Formula; Space group; System; Theory; Remark; Result; observed
orthorhombic CsRbSiBrI₅; Imm2, no. 44; -; DFT-PBEsol; -; formation energy per atom -1.1 eV/atom; -
tetragonal Al₃PAs₂; I-4m2, no. 119; -; PET-MAD-S 1.6 (machine-learned potential); -; "second-order elastic constant C44 55.10 GPa; Voigt-Reuss-Hill Poisson ratio ν_VRH 0.252; hardness (Vickers, empirical estimate) 6.377 GPa; longitudinal sound speed in the polycrystalline material 6.231 km/s; isotropic aggregate VS 3.590 km/s; θD from the mean sound velocity 422.9 K"; -
tetragonal Ca₄Sc₂Mn₂O₁₁; P4/mmm, no. 123; -; HSEsol; not the ground state; largest local spin magnetic moment μ_spin 2.482 μ_B; -
L10 FePd; -; -; LDA (VWN); -; magnetization M 1.6 μ_B/atom; Fe0.5Pd0.5 (alloy, Fm-3m): saturation moment per atom 1.604 μB
rhombohedral LuMnNi₄In₂; R-3m, no. 166; +0.8% biaxial strain in the (0001) plane; DFT-PBE; -; "lattice parameter a 4.437 angstrom; c lattice constant 21.71 angstrom; ρ 9.345 g/cm³; average nearest-neighbour interatomic distance 2.601 angstrom; minimum first-shell distance around Ni 2.536 angstrom; distance from Ni to its farthest first-shell neighbor 3.082 angstrom"; -
orthorhombic NbWMoSi₆; Fmm2, no. 42; -2.4% biaxial strain in the (001) plane; DFT (r2SCAN); -; "lattice parameter a 4.459 angstrom; unit-cell parameter b 7.736 angstrom; c lattice constant 13.80 angstrom; ρ 7.551 g/cm³; average nearest-neighbour interatomic distance 2.574 angstrom; minimum first-shell distance around Nb 2.574 angstrom"; -
hexagonal NiCu; P-6m2, no. 187; -; DFT-PBE; -; bulk resistivity × MFP, c direction 11.01 10⁻¹⁶ Ω m²; -
hexagonal AuCo₄In₃; P-6m2, no. 187; at 5 GPa; DFT-PBEsol; -; magnetization M 0.8 μ_B/atom; -
monoclinic Hf₃Zr₃N₄O₆; Cm, no. 8; -; DFT-PBEsol; -; average electron effective mass 0.99 m₀; -
orthorhombic Sc₂InGaN₄; Pmm2, no. 25; +1% biaxial strain in the (001) plane, other dimensions held; DFT-PBE; -; "hole effective mass mh* harmonically averaged over directions 0.621 m₀; elastic strain energy 3.040 meV atom⁻¹; ⟨σ∥⟩ (tension positive) 4.388 GPa"; -
Sc2TaNbO8; P2; -; DFT (r2SCAN); doubtful; hole effective mass mh* harmonically averaged over directions 2.534 m₀; -
marcasite FeS2; Pnnm; -1% biaxial strain in the (001) plane; DFT-PBE; -; lowest zone-centre optic mode frequency (negative when imaginary) 204.2 cm^-1; -
cubic TiLi₂Al; Fm-3m, no. 225; -; DFT-PBEsol; -; "ρ 2.545 g/cm³; average nearest-neighbour interatomic distance 2.659 angstrom; lattice parameter a 6.141 angstrom; avg. NN distance at the Li site (8 neighbors) 2.659 angstrom"; -
monoclinic Li₅Cr₂Ni₅O₁₂; C2, no. 5; -; DFT (r2SCAN); -; largest local spin magnetic moment μ_spin 2.520 μ_B; -
orthorhombic HfSiO₄; Cmmm, no. 65; -; DFT-PBEsol; without LO-TO splitting; highest Γ-point phonon frequency 853 cm^-1; HfSiO4 (I41/amd): highest zone-centre phonon 1018 cm⁻¹ (Raman spectroscopy)
wurtzite AlN; P63mc; -; PET-MAD-S 1.6 (machine-learned potential); -; average volume per atom 10 Å^3/atom; volume 10.43 Å³/atom (diffraction)
V2W3C2N3; Pm; +3% biaxial strain in the (001) plane; CHGNet 0.3.0 (machine-learned potential); -; average volume per atom 10 Å^3/atom; -
orthorhombic SnSiO₄; Pmn2₁, no. 31; +1.5% biaxial strain in the (100) plane; rigid-ion Morse (force field); -; average volume per atom 10 Å^3/atom; -
InP; -; +2.4% biaxial strain in the (001) plane, other dimensions held; RPBE; -; average electron effective mass 0.04 m₀; unstrained InP (zincblende, F-43m): electron mass 0.077 m_e (300 K)
tetragonal RbScH₄; I-4m2, no. 119; -; MACE-MPA-0+D3(BJ) (machine-learned potential); -; average volume per atom 16 Å^3/atom; -
monoclinic Pb₂CGe; Cm, no. 8; -; PET-OMat-S (machine-learned potential); without LO-TO splitting; highest Γ-point phonon frequency 506 cm^-1; -
cubic AgCu₂Ga; F-43m, no. 216; -; DFT-PBEsol; -; "electronic DOS in a window of about ±0.2 eV centered on the Fermi energy 0.268 states/eV per atom; average Fermi velocity 12.07 10⁵ m/s; second-order elastic constant C11 131.4 GPa; second-order elastic constant C12 136.6 GPa; second-order elastic constant C44 65.87 GPa"; -
trigonal Ga₂PAs; P3m1, no. 156; -; HSE06@PBE; -; calculated VBM–CBM gap 1.6 eV; Ga2PAs (alloy, F-43m): band gap 2.0 eV (300 K)
trigonal Hg₂SSe; P3m1, no. 156; -; DFT-PBEsol; -; "ρ 7.803 g/cm³; average nearest-neighbour interatomic distance 2.578 angstrom; lattice parameter a 4.252 angstrom; c lattice constant 6.963 angstrom; avg. NN distance at the Hg site (4 neighbors) 2.607 angstrom"; -